DFT results

paramontroseite vanadium dioxide (biaxial ε<sub>∥</sub> = +1%, (001) plane) was studied in MACE-MPA-0 (machine-learned potential) (remark: doubtful: it relaxed to a cell whose proportions differ from the given one's by over 8%; without LO-TO splitting), where its highest-frequency Γ mode without LO–TO splitting equals 690 cm⁻¹. As measured, unstrained VO2 (low-temperature phase, P21/c) has a highest zone-centre phonon of 710 cm⁻¹ (infrared-active, E perpendicular to a_m, infrared spectroscopy).
Within r²SCAN, MnCN<sub>2</sub> (manganese carbodiimide) (space group R-3m, No. 166) is found to have a calculated electronic band gap of 1.92 eV. When MnCN2 (R-3m) is measured, the band gap is 3.4 eV (powder, 295 K, N K-edge X-ray emission and absorption).
Within r²SCAN, FeRh<sub>2</sub>In intermetallic (space group R-3m, No. 166) (biaxial ε<sub>∥</sub> = +1%, (0001) plane) (remark: not the ground state) is found to have a cell volume per atom of 15.1 Å^3/atom.
Hf2CoN (space group Cmcm) (-0.8% uniaxial strain along [010]) was studied in PET-MAD-S 1.6 (machine-learned potential) (remark: without LO-TO splitting), where its highest-frequency Γ mode without LO–TO splitting equals 510 cm⁻¹.
Within HSE, strontium lanthanum silver arsenide (SrLaAg<sub>2</sub>As<sub>2</sub>) (space group P-3m1, No. 164) (lattice parameters set to SrLaAg<sub>2</sub>Sb<sub>2</sub> values) is found to have a calculated electronic band gap of 0.00 eV.
CV<sub>2</sub> (space group P-3m1, No. 164) ([0001] axis strained uniaxially by +3%) was studied in LDA (remark: without LO-TO splitting), where its highest-frequency Γ mode without LO–TO splitting equals 708 cm⁻¹.
Within PET-MAD-S 1.6 (machine-learned potential), MgZn4Te5 (space group I-4m2) is found to have a C<sub>44</sub> of 27.85 GPa, a VRH Poisson's ratio of 0.292, a longitudinal acoustic velocity (polycrystalline average) of 3.733 km/s, a shear sound speed (polycrystalline) of 2.022 km/s and a Debye temperature from elastic wave velocities of 217.5 K.
ordered In<sub>0.8</sub>Al<sub>0.2</sub>N (space group Imm2, No. 44) ([010] axis strained uniaxially by +1.2%) was studied in SevenNet-l3i5 (machine-learned potential), where its ΔE vs. the undeformed cell equals 0.981 meV/atom and its uniaxial stress (tension positive) equals 1.754 GPa.
Within HSE, Cs2PtF6 (space group Fm-3m) is found to have a calculated smallest valence-to-conduction band gap at the same k-point of 5.067 eV.
Within AM05, lanthanum copper zinc boride (LaCu<sub>2</sub>Zn<sub>2</sub>B) (space group P4/mmm, No. 123) is found to have a cell volume per atom of 15.4 Å^3/atom.
ordered In<sub>0.25</sub>Ga<sub>0.5</sub>Al<sub>0.25</sub>Sb (space group P3m1, No. 156) was studied in GGA-PBEsol, where its lowest zone-center optical phonon frequency (negative if imaginary) equals 29.73 cm⁻¹, its Tr(κ<sub>L</sub>)/3 at 300 K equals 11.60 W/mK, its lattice contribution to the thermal conductivity normal to the c axis at 300 K equals 12.95 W/mK and its lattice thermal conductivity (κ<sub>xx</sub> + κ<sub>yy</sub> + κ<sub>zz</sub>)/3 at 300 K with one isotope per element equals 11.73 W/mK.
Rh<sub>3</sub>Mg<sub>2</sub>In intermetallic (space group P4/mmm, No. 123) was studied in r2SCAN+D3(BJ), where its formation enthalpy equals -0.55 eV per atom.